crystal  space group  case  functional  remark  highest-frequency Γ mode without LO–TO splitting [cm^-1]  lab value
rock-salt NaH  -  -  PBE  without LO-TO splitting  497  highest zone-centre phonon = 500.3 cm⁻¹ (powder, zone-centre TO phonon)
ordered GaTe₀.₃₇₅Se₀.₃₇₅S₀.₂₅  Pm  -  SevenNet-l3i5+D3(BJ) (machine-learned potential)  without LO-TO splitting  282  -
molybdenum tungsten oxide MoWO₅  Amm2  -  CHGNet 0.3.0 (machine-learned potential)  without LO-TO splitting  783  -
cerium oxide CeO₂  I4₁/amd  -  PBEsol  without LO-TO splitting  474  CeO2 (cubic fluorite, Fm-3m): highest zone-centre phonon = 462 cm⁻¹ (powder, Raman spectroscopy)
zinc-blende GaSb  F-43m  +2% biaxial strain in the (001) plane, other dimensions held  SevenNet-l3i5 (machine-learned potential)  without LO-TO splitting  169  GaSb (F-43m): highest zone-centre phonon = 226 cm⁻¹ (by Raman scattering, on a bulk sample)
HfSi₃C₂Ge₂  Pmm2  -  PET-MAD-S 1.6 (machine-learned potential)  without LO-TO splitting  806  -
strontium indium phosphide SrIn₂P₂  P6₃/mmc  -  PET-MAD-S 1.6 (machine-learned potential)  without LO-TO splitting  283  -
tantalum molybdenum nitride Ta₃Mo₃N₄  P4mm  -  PBE  without LO-TO splitting  589  -
cubic CsO₄Cl  -  -  PET-MAD-S 1.6 (machine-learned potential)  without LO-TO splitting  1079  -
ordered Sn₀.₅Ge₁.₅SiN₄  Pm  -  MACE-MPA-0 (machine-learned potential)  without LO-TO splitting  907  -
zirconium tin carbide ZrSn₃C₄  P4̄3m  +0.5% strain applied along the [001] axis  PBEsol  without LO-TO splitting  691  -
ordered W₀.₂₅Mo₀.₇₅S₂  P6̄m2  +2% (0001) biaxial strain, out-of-plane dimension fixed  PBE+D3(BJ)  without LO-TO splitting  459  -
Pb₅C₃Ge₂  Imm2  -  PET-OMat-S (machine-learned potential)  without LO-TO splitting  460  -
zinc-blende GaP  -  -  LDA  without LO-TO splitting  368  highest zone-centre phonon = 367 cm⁻¹ (zinc blende, Raman spectroscopy)
Fe-Co-Pd compound Fe₅Co₃Pd₂  P4/mmm  -  PET-OMat-S (machine-learned potential)  without LO-TO splitting  268  -
ordered CsPbCl₁.₅I₁.₅  P4̄m2  -  PET-MAD-S 1.6 (machine-learned potential)  without LO-TO splitting  219  -
Cu-Co-Pt-Ni compound CuCoPtNi  Pmmm  -  EAM (force field)  without LO-TO splitting  282  -
hafnium zirconium sulfide HfZr₂S₆  Immm  -  MACE-MPA-0 (machine-learned potential)  without LO-TO splitting  265  -
GeC  R3̄m  -  PBE  without LO-TO splitting  919  -
tantalum vanadium nitride Ta₅VN₃  Cm  -  MACE-MPA-0 (machine-learned potential)  without LO-TO splitting  557  -
Ti-Mo compound TiMo  Cmmm  -2.4% strain applied along the [010] axis  optB88-vdW  without LO-TO splitting  230  -
fluorite-type CoSi2  Fm-3m  +1.6% biaxial strain in the (110) plane, other dimensions held  GFN1-xTB (tight binding)  without LO-TO splitting  310  -
rock-salt ZrN  Fm-3m  -  PBE  without LO-TO splitting  478  -
B2 CuPd  Pm3̄m  (001) plane strained biaxially by +2%  AM05  without LO-TO splitting  219  -
In2PAs  P-4m2  +2.4% biaxial strain in the (001) plane, other dimensions held  PET-MAD-S 1.6+D3(BJ) (machine-learned potential)  without LO-TO splitting  280  -
PbAs₂S₂Te₂  R3̄m  -  LDA  without LO-TO splitting  256  -
magnesium hafnium titanium oxide MgHfTiO₅  Amm2  -  SevenNet-0 (machine-learned potential)  without LO-TO splitting  723  -
cadmium manganese oxide CdMnO₂  R3̄m  -  MACE-MPA-0 (machine-learned potential)  not the ground state; without LO-TO splitting  442  -
ZB InAs  -  -2.4% (001) biaxial strain, out-of-plane dimension fixed  r2SCAN+D3(BJ)  without LO-TO splitting  230  unstrained InAs (zincblende, F-43m): highest zone-centre phonon = 217.4 cm⁻¹ (300 K, polarized micro-Raman)
half-Heusler YPtBi  -  (111) plane strained biaxially by -1.5%  PET-OMat-S (machine-learned potential)  without LO-TO splitting  160  -
Si₃C₅  P4̄3m  -  GFN1-xTB (tight binding)  without LO-TO splitting  827  -
yttrium scandium gallium nitride YScGaN₃  Imm2  -  SevenNet-l3i5 (machine-learned potential)  without LO-TO splitting  594  -